Computed values

compound  space group  case  method  result  experiment
BSe (boron monoselenide)  #42  -  RPA@r2SCAN  ΔE_f -0.27 eV/atom  -
In3GaAl2As6  #25  -  DFT-PBEsol  B_0 63 GPa  -
MgV2O6  C2/m  -0.8% biaxial strain in the (010) plane  PET-OMat-S (machine-learned potential)  frequency of the lowest Γ-point optical mode (negative values denote imaginary frequencies) 108.5 1/cm  -
SrPbF6 (strontium hexafluoroplumbate)  #225  -  r2SCAN+SOC  mean atomic volume 22.4 Å³/atom  SrPbF6 (P42/mmc): volume = 15.20 Å³/atom (diffraction)
Lu2OSeF2  #166  -1% biaxial strain in the (11-20) plane  DFT-PBEsol  E_strained − E_unstrained 1.883 meV/atom; mean in-plane stress σ_∥ (positive = tensile) -2.129 GPa  -
BaCaW2S8  #82  -  SevenNet-0+D3(BJ) (machine-learned potential)  mean atomic volume 25.5 Å³/atom  -
In5AlNP5  Cm  -  PET-MAD-S 1.6 (machine-learned potential)  ΔE_f -0.33 eV/atom  -
Al5P3Bi2  #160  -  DFT (r2SCAN)  ΔE_f -0.32 eV/atom  -
MgHf4InN2  #187  -  PET-MAD-S 1.6 (machine-learned potential)  ΔE_f -1.04 eV/atom  -
HgInI  #216  -  vdW-DF2  mean atomic volume 47.6 Å³/atom  -
In3GaP4  P3m1  -  DFT (LDA)  calculated band-gap energy 0.32 eV  In0.75Ga0.25P (P63mc): band gap = 1.6 eV (nanostructure, 10 K, photoluminescence assigned to band-to-band emission)
YAgTe2  #156  -  DFT-PBEsol  mean atomic volume 30.4 Å³/atom  -